First-principles data

Q: What does MACE-MPA-0 (machine-learned potential) give for Mg₂GdAg intermetallic (space group I4/mmm, no. 139) (at a pressure of 1.5 GPa)?
A: The volume is 22.0 Å³/atom.

Q: What does DFT (PBEsol) give for ScAgLi₂ intermetallic (space group Fm3̄m, no. 225) (remark: doubtful)?
A: The volume is 16.8 Å³/atom.

Q: What does PET-OMat-S (machine-learned potential) give for Cu2HgZrS2Te2 (space group C2)?
A: The volume is 25.9 Å³/atom.

Q: What does PET-OMAD-S (machine-learned potential) give for ZrAuSn intermetallic (space group P6₃/mmc, no. 194)?
A: The volume is 19.9 Å³/atom.

Task: estimate the DFT (PBEsol) result for HfTi₃Si₂Ge₂ (space group Pm, no. 6).
Answer: volume 15.7 Å³/atom

Task: estimate the DFT (PBEsol) result for Sr2Co2GeSi (space group P4mm).
Answer: volume 22.4 Å³/atom

Q: What does MS0 give for ZrRh₂Cu intermetallic (space group I4/mmm, no. 139)?
A: The volume is 14.9 Å³/atom.

Task: estimate the r2SCAN meta-GGA result for InGa₄P₂As₃ (space group Imm2, no. 44).
Answer: volume 22.7 Å³/atom

Q: What does DFT (PBEsol) give for BaTa₂Se₂S₄ (space group Cm, no. 8) (at a pressure of 0.5 GPa)?
A: The volume is 26.8 Å³/atom.

Task: estimate the r2SCAN+SOC result for MgTe (space group P42/mnm) (-1% uniaxial strain along [100]).
Answer: volume 35.1 Å³/atom
In experiments on unstrained MgTe (P63mc), the volume is 32.42 Å³/atom (diffraction).

Task: estimate the r2SCAN meta-GGA result for GaMnIr2 (space group P4/mmm) (spins parallel).
Answer: volume 13.9 Å³/atom

Task: estimate the PET-OMat-S (machine-learned potential) result for Sr₂Pt₆Si (strontium platinum silicide) (space group C2/m, no. 12).
Answer: volume 19.0 Å³/atom